## hexagonal ruthenium bromide (RuBr3) in P63/mcm, -2.4% equibiaxial strain in (0001)
r²SCAN+D3(BJ) results
strain perpendicular to the (0001) plane: 0.556 %

## orthorhombic Sn2CSi5 in Cmm2, at p = 2 GPa
PBE0 results
remark: doubtful: the k-points may have missed a band edge, or a crossing of bands
calculated lowest direct bandgap: 0.423 eV

## tetragonal Ti-Co-Ga compound TiCoGa5 in P4/mmm, uniaxially strained by -1% along [001]
PBEsol results
mean density of states in a window of roughly ±0.2 eV centred on EF: 0.425 states/eV per atom

## SrPbTi2O6 in P4/mmm
PBEsol results
remark: doubtful
average electron effective mass: 0.61 m_e

## T′-phase Nd2CuO4, +3.6% shear deformation between [100] and [001]
PBE results
average nearest-neighbour interatomic distance: 2.169 Å
minimum first-shell coordination distance d_min of O: 1.976 Å
distance from oxygen to the furthest atom in its first coordination sphere: 2.346 Å

## rhombohedral In2TeSe in R3m, biaxially strained by -4.5% in the (0001) plane, cell otherwise fixed
PBE+D3(BJ) results
hole eff. mass (directional harmonic avg.): 0.306 m_e
strain-induced change in total energy: 34.49 meV atom⁻¹
average in-plane stress (tensile positive): -4.189 GPa

## rhombohedral mercury zinc sulfide (HgZnS2) in R3m
PBE results
calculated band gap Eg: 0.2 eV

## hexagonal-diamond Ge, +1.2% equibiaxial strain in (0001)
PBEsol results
cell parameter a: 4.054 Å
c: 6.580 Å
ρ_calc: 5.152 g cm⁻³
average nearest-neighbour interatomic distance: 2.477 Å
minimum first-shell coordination distance d_min of Ge: 2.477 Å
distance from germanium to the furthest atom in its first coordination sphere: 2.478 Å
expt.: Ge (P63/mmc): a = 3.986, c = 6.577 Å (nanostructure, synchrotron X-ray diffraction); unstrained Ge (Fd-3m): density 5.3 g/cm³

## rhombohedral Ge3Si2 in R-3m, -1.2% equibiaxial strain in (0001)
PET-OMAD-S (machine-learned potential) results
strain-induced change in total energy: 3.267 meV atom⁻¹
average in-plane stress (tensile positive): -2.062 GPa

## tetragonal cesium rubidium hydride (CsRbH2) in P4/mmm
HSE06 results
calculated lowest direct bandgap: 3.794 eV

## tetragonal HfGeO4 in P-4m2
MACE-MPA-0 (machine-learned potential) results
elastic stiffness constant C11: 271.9 GPa
elastic stiffness constant C12: 268.9 GPa
elastic stiffness constant C13: 64.12 GPa
elastic stiffness constant C33: 163.2 GPa
elastic stiffness constant C44: -306.4 GPa

## Mn3Co3Sn2 in P-4m2, -2.4% biaxial strain in the (001) plane
RPBE results
calculated band gap Eg: 0.0 eV